hexagonal Ti3Se4 (0001) in #176, 5.3 Å slab | PBE | electron affinity: 4.3 eV
Sb2Te3 in Pnma, sheet, 2 layers | PBE0@PBE | electron affinity: 3.6 eV
WMoS3Se in Cm, sheet, 1 layer | PBE (remark: doubtful) | electron affinity: 3.9 eV
rhombohedral ordered K0.5Na0.5F (11-20) in #166, 8.7 Å slab | PBE | electron affinity: 1.0 eV
monoclinic TeSeO6 in #5, two-dimensional crystal, number of layers: 1 | r2SCAN+D4 | electron affinity: 6.4 eV
tetragonal SnO, two-dimensional crystal, number of layers: 1 | optB88-vdW | electron affinity: 2.2 eV; vs experimental value: SnO (P4/nmm): electron affinity = 3.8 eV (printed film about 4 nm thick, UPS)
wolframite-type ScTaO4 (001), 10.1 Å slab | PBEsol | electron affinity: 3.3 eV
wurtzite InN in P63mc, (10-10) surface, 12.3 Å film | TPSS | electron affinity: 4.8 eV; vs experimental value: InN (P63mc): electron affinity = 5.8 eV
monoclinic Ti2SiTe6 (010) in #12, 7.3 Å slab | revPBE | electron affinity: 4.5 eV
anatase HfO2 (100), 7.9 Å slab | PBE0@PBE | electron affinity: 1.5 eV; vs experimental value: HfO2 (phase not stated): electron affinity = 2.7 eV
monoclinic In3PAsSb (010) in #8, 4.4 Å slab | r²SCAN | electron affinity: 3.5 eV
beta-Si3N4 (0001) in #176, 4.4 Å slab | RPBE | electron affinity: 4.5 eV; vs experimental value: Si3N4 (amorphous): electron affinity = 2 eV
orthorhombic CaCdF4 (100) in #59, 5.8 Å slab | PBEsol+D3 | electron affinity: 2.8 eV
Pb5S3Se2 in R-3m, (11-20) surface, 4.2 Å film | PBE | electron affinity: 3.2 eV
rhombohedral GaAl3As3Bi (11-20) in #160, 10.3 Å slab | LAK | electron affinity: 4.0 eV
trigonal ordered Hg0.5Zn0.5S (11-20) in #156, 7.9 Å slab | PBE | electron affinity: 4.3 eV
GeTiO3, Sb_Ge center in a sheet, doped with 16.7% antimony | LDA (remark: doubtful) | electron affinity: 3.7 eV
orthorhombic BaCeO3 (001) in #62, 12.4 Å slab | HSE06 | electron affinity: 2.0 eV
tetragonal ordered Ge0.5Si0.5O2 (100) in #113, 8.6 Å slab | PBEsol | electron affinity: 5.4 eV
Ga3PAs2 in Imm2, (100) surface, 5.9 Å film | HSE06@PBE | electron affinity: 4.7 eV
orthorhombic Ga2AlNAs2 (100) in #44, 7.4 Å slab | PBEsol (remark: doubtful: the k-points may have missed a band edge, or a crossing of bands) | electron affinity: 4.7 eV
trigonal Ga3PAsSb (11-20) in #156, 8.1 Å slab | PBEsol | electron affinity: 4.1 eV
BiSeI in Pnma, (010) surface, 4.2 Å film | PBE | electron affinity: 4.0 eV; vs experimental value: BiSeI (Pnma): electron affinity = 4.1 eV (film, UPS ionisation energy minus the measured optical gap)
CdI2-type SnSe2, two-dimensional crystal, number of layers: 1 | MS2 | electron affinity: 5.1 eV; vs experimental value: SnSe2 (P-3m1): electron affinity = 5.18 eV (n-type)
CrSiTe3, sheet | LDA | electron affinity: 4.7 eV
hexagonal AlVC2 (10-10) in #186, 5.7 Å slab | PBEsol | electron affinity: 4.8 eV
hexagonal BiVC2 in #186, two-dimensional crystal, number of layers: 1 | optB86b-vdW (remark: doubtful) | electron affinity: 5.3 eV
monoclinic SnGe2O6 (001) in #15, 8.0 Å slab | LAK | electron affinity: 5.7 eV
WMoO6 in Pmn21, sheet, 2 layers | PBE | electron affinity: 7.6 eV
Sc2AlN3 in P-3m1, (10-10) surface, 10.8 Å film | PBEsol | electron affinity: 3.1 eV
trigonal ordered In0.5Ga0.5Se in #156, two-dimensional crystal, number of layers: 1 | PBE+D3(BJ) (remark: doubtful) | electron affinity: 4.2 eV
Ge4H, two-dimensional crystal | PBEsol | electron affinity: 4.1 eV